HSE06 run on Zr2ZnN [R-3m] finished: computed bandgap = 0.00 eV
r²SCAN+rVV10 run on PbAt2 [Cmc21] finished: shear modulus (VRH average) = 7.10 GPa, VRH Young's modulus = 18.45 GPa, Poisson's ratio (Voigt–Reuss–Hill average) = 0.299
r2SCAN run on zinc-blende BP, Te replacing B, site fraction 1/27 (remark: doubtful: the moment doesn't fit the electron count, so bands are partly filled on this k-mesh) finished: cell spin magnetic moment = 0.776 μB, maximum spin magnetic moment on a single atom = 0.067 μB
PBEsol run on Sc7GaN8 [C2/m], neutral Ga-on-Sc antisite (site 2 of 4), 32-atom cell finished: computed largest eigenvalue gap in the neighborhood of the Fermi level = 0.367 eV, computed energy gap between occupied and unoccupied states = 0.367 eV
r2SCAN run on V5P3N [P63/mcm] finished: cell length a = 6.828 Å, lattice parameter c = 5.066 Å [observed: a = 6.88, c = 4.771 Å (filled Mn5Si3 type)]
r²SCAN+rVV10 run on RbIrPoO6 [P312], (11-20) surface, 5.5 Å thick film finished: maximum spin magnetic moment on a single atom = 0.438 μB
LDA run on HfSnO4 [I-4m2], In replacing Hf, site fraction 1/5 (remark: doubtful: it includes the strain energy of another functional's geometry) finished: substitutional energy = 8.29 eV
TM run on Mg2GeO4 [Fd-3m] finished: computed bandgap = 3.42 eV [observed: Mg2GeO4 (spinel, Fd-3m): optical gap = 5.1 eV (film, spectroscopic ellipsometry)]
HSE06 run on CoAg [P-3m1] (remark: doubtful: it includes the strain energy of another functional's geometry) finished: formation enthalpy = 0.10 eV per atom
PET-MAD-S 1.6 (machine-learned potential) run on VHf3NbC5 [Imm2] (remark: without LO-TO splitting) finished: top zone-centre optical mode = 674 cm-1
HSE06 run on Ga6As5Sb [P3m1], Te replacing Sb, site fraction 1/4 finished: computed largest eigenvalue gap in the neighborhood of the Fermi level = 0.739 eV, computed energy gap between occupied and unoccupied states = 0.000 eV
SevenNet-0 (machine-learned potential) run on SrNa2S2 [P-3m1] finished: atomic volume = 25.2 Å^3/atom
PBEsol run on Ti4Ag3 [I4/mmm], (110) surface, 8.1 Å film finished: workfunction = 4.02 eV
HSE06 run on FeRh2Al3 [P4/mmm], (110) surface, 8.3 Å film finished: magnetic moment = 0.41 μB per atom
r2SCAN run on lautite (CuAsS) [Pnma] finished: cell length a = 11.34 Å, unit cell dimension b = 3.771 Å, lattice parameter c = 5.408 Å [observed: a = 11.347, b = 3.753, c = 5.453 Å (298 K, diffraction, on the paper's own axes)]
HSE06 run on PbHfO3 [P21/m], (010) surface, 5.1 Å thick film finished: computed bandgap = 4.41 eV [observed: bulk PbHfO3 (perovskite, Pbam): band gap = 3.4 eV (optical measurement)]
HSE06 run on BaPd5 [P6/mmm], Au replacing Pd (8-fold site), site fraction 1/30 (remark: doubtful: it includes the strain energy of another functional's geometry) finished: substitutional energy = -0.39 eV
r2SCAN run on Hf3Ta2NbN6 [P3m1], C replacing N (site 4 of 6), site fraction 1/24 finished: density of states within about 0.4 eV of the Fermi energy = 0.278 states/eV per atom
HSE06 run on Mg4STe3 [Pmm2], neutral Te vacancy (site 1 of 2), 32-atom simulation cell, with respect to the elemental phases finished: ΔEf = 3.82 eV
PBEsol run on Mg2Al3B10 [P6/mmm] finished: bulk modulus B0 = 179 GPa
PBEsol+DMFT run on H2CuFe2As2O10 [P-1], Sn replacing As, site fraction 1/4 (remark: not the ground state) finished: maximum long-time d-shell magnetic moment in the paramagnetic phase = 4.713 μB, max. instantaneous d moment = 4.740 μB
HSE06 run on Ga6N4PAs [P3m1], Fe replacing Ga (site 5 of 6), site fraction 1/18 (remark: doubtful: the moment doesn't fit the electron count, so bands are partly filled on this k-mesh) finished: computed energy gap between occupied and unoccupied states = 0.000 eV, cell spin magnetic moment = 4 μB, maximum spin magnetic moment on a single atom = 3.567 μB
r2SCAN run on SrTa2Nb2O6 [P4/mmm], neutral O vacancy (4-fold site), simulation box of 33 atoms finished: density of states within about 0.4 eV of the Fermi energy = 0.309 states/eV per atom
WC run on Pb3SnSe3Te [P4mm], (110) surface, 6.3 Å thick film finished: ionization energy = 4.03 eV
rVV10 run on MnI4 [P-1], neutral I vacancy (1-fold site), simulation box of 30 atoms finished: cell spin magnetic moment = 19 μB, maximum spin magnetic moment on a single atom = 3.661 μB
r²SCAN+rVV10 run on PtNi3O6 [R3], Pd replacing Ni (site 3 of 3), site fraction 1/12 finished: cell spin magnetic moment = 0.000 μB, maximum spin magnetic moment on a single atom = 1.659 μB
HSEsol run on NiWP2 [P63/mmc], (10-10) surface, 8.6 Å film finished: density of states within about 0.2 eV of the Fermi energy = 0.412 states/eV per atom
EV93 run on MoTe2 [P-6m2], two-dimensional (2D) nanosheet, 1-layer slab finished: ionization energy = 4.46 eV [observed: MoTe2 (P63/mmc): ionisation energy = 4.9 eV ((0001) face, photoemission)]
PBEsol run on NiSe2 [I41/amd] finished: cell length a = 6.876 Å, lattice parameter c = 9.705 Å
PBEsol run on Cu2CdSiS4 [I-42m], (100) surface, 5.4 Å thick film finished: ionization energy = 5.59 eV
TM run on Hg2Ge2P3As [C2], Si substituting for P (site 2 of 2), 1 in 12 (remark: doubtful: it includes the strain energy of another functional's geometry) finished: substitutional energy = 0.86 eV
r2SCAN run on MgCd4SeTe4 [Cm], (010) surface, 4.5 Å thick film finished: computed Eg (direct) = 2.533 eV